When monoclinic NiRuO₃(OH) (Cc) is calculated with DFT (r2SCAN), the calculated electronic band gap is 0.27 eV.

Measurements on ZnGeN2 (beta-NaFeO2-type orthorhombic, Pna21) find a band gap of 3.4 eV (powder, UV-vis diffuse reflectance). We ran r2SCANh on ZnGeN2 (I-42d) and found that its calculated electronic band gap is 2.87 eV.

We ran DFT (r2SCAN) on cubic Zr₄H (Pm-3m) and found that its calculated electronic band gap is 0.00 eV.

When cubic Rb₂NiPdF₆ (Fm-3m) is calculated with r2SCAN+U, the calculated electronic band gap is 2.09 eV.

We ran r2SCAN+rVV10 on hexagonal Pb₂MnTcO₆ (P6₃mc) and found that its calculated electronic band gap is 1.15 eV.

We ran hybrid DFT (HSE06) on orthorhombic Li₅AuAs₂ (Pmma) and found that its calculated electronic band gap is 0.17 eV.

When orthorhombic Sc₂Ti₂B₅C (Cmcm) is calculated with DFT (r2SCAN), the calculated electronic band gap is 0.00 eV.

When Li3InBr6 (C2/m) is calculated with HSEsol, the calculated electronic band gap is 3.64 eV.